Calculated properties

According to r2SCAN, YMg2Ag3 in P4/mmm has a reflectivity at 450 nm of 54 %, a reflectivity at 550 nm of 67 %, a reflectivity at 633 nm of 71 % and a reflectivity at 650 nm of 72 %.

Measurements on TaS2 (P63/mmc) find a plasma energy of 2.98 eV (roughly, in the basal plane, from the integrated optical conductivity, on a single crystal). According to r2SCAN+rVV10, rhombohedral TaS₂ in R3̄m has a plasma energy of 4.74 eV, a √⟨v_F²⟩ of 6.18 ×10⁵ m/s, a λ × ρ_0 of 14.0 ×10⁻¹⁶ Ω m², a lowest plasma frequency ω_p of 1.44 eV, a highest plasma frequency ω_p in any direction of 5.72 eV and a resistivity–mean free path product along the best axis of 9.66 ×10⁻¹⁶ Ω m².

According to r2SCAN, monoclinic NaAgZrSe₃ in P2₁/m has a hole effective mass along b of 0.30 m_0, a hole mass m_h at 13 degrees from [101] of 1.4 m_0 and a hole effective mass along [101̄] of 4.2 m_0.

At the r2SCAN+rVV10 level, orthorhombic C₄H₉O₃ReS in P2₁2₁2₁ shows a hole effective mass along b of 2.6 m_0, an effective mass of holes in the a direction of 10 m_0 and a hole mass parallel to the c-axis of 35 m_0.

At the r2SCAN+rVV10 shifted to the HSE06 gap level, C11H15NO5 in P-1 shows a refractive index for 589 nm light polarised at an angle of 18° to the b-axis of 1.54, a real part of the refractive index at 589 nm with the electric field 30° off the a axis of 1.67 and a principal refractive index at 589 nm (axis inclined 29° to c) of 1.82.

At the r2SCAN level, Sr2CoAuN in P4/mmm shows a λ_dip (reflectance) of 640 nm and a minimum reflectance of the dip of 33 %.

At the r2SCAN+rVV10 level, orthorhombic K₃WOS₃Cl in Pca2₁ shows an E(VB) − E(VB−1) of 0.00 eV.

At the r2SCAN level, orthorhombic RbMgPO₄ in Pna2₁ shows an E(VB) − E(VB−1) of 0.00 eV.

At the r2SCAN level, K2Gd4Cu4S9 in C2/m shows an electron effective mass m_n* (density of states) of 1.4 m_0, an effective DOS N_c (T = 300 K) of 4e+19 cm^-3, a ΔE to next CB (same spin) of 0.63 eV, a hole effective mass m_p* of 1.4 m_0, a hole DOS mass m_dh of 2.1 m_0 and a N_V (300 K) of 7.4e+19 cm^-3.

At the r2SCAN level, tetragonal CaPtGe₂Si in I4mm shows a plasma energy of 4.99 eV, a √⟨v_F²⟩ of 7.84 ×10⁵ m/s, a λ × ρ_0 of 16.4 ×10⁻¹⁶ Ω m², a lowest plasma frequency ω_p of 4.67 eV, a highest plasma frequency ω_p in any direction of 5.14 eV and a resistivity–mean free path product along the best axis of 16.0 ×10⁻¹⁶ Ω m².

At the r2SCAN level, tetragonal Ti₂MnAg in P4/mmm (remark: metallic, and in good metals electrons carry most of the heat) shows a Pugh ratio (K/G) of 3.00, a compressional wave velocity of 5.34 km s⁻¹, a transverse elastic wave velocity v_t of 2.57 km s⁻¹, a mean sound speed of 2.88 km s⁻¹, a Θ_D of 347 K and a minimum lattice thermal conductivity of 0.95 W m⁻¹ K⁻¹.

According to r2SCAN+rVV10, CsTl2AcI6 in R3 has an average Bader charge of Cs of 0.84 e, an average Bader charge of Tl of 0.60 e, an average Bader charge of Ac of 2.05 e and an average Bader charge of I of -0.68 e.

At the r2SCAN+rVV10 level, monoclinic MnPt₂Te₆ in C2/m shows an average atomic basin volume of manganese from Bader analysis of 12.5 Å³, an average atomic basin volume of platinum from Bader analysis of 20.3 Å³ and an average atomic basin volume of tellurium from Bader analysis of 31.9 Å³.

At the r2SCAN level, monoclinic YPd₂Sn in P2₁/m shows a nearest-neighbour Pd–Sn distance of 2.79 Å and a nearest-neighbour Y–Pd distance of 2.79 Å.

According to r2SCAN, orthorhombic YCmZr₂O₇ in Imma has an average volume per atom of 13.5 Å^3/atom.

According to r2SCAN+U, rhombohedral FeSn₃(PO₄)₆ in R3 has a size of the spin moment per iron atom with spin-orbit interaction included of 4.05 Bohr magnetons and a total spin magnetic moment with spin-orbit coupling of 8.00 μB per formula unit.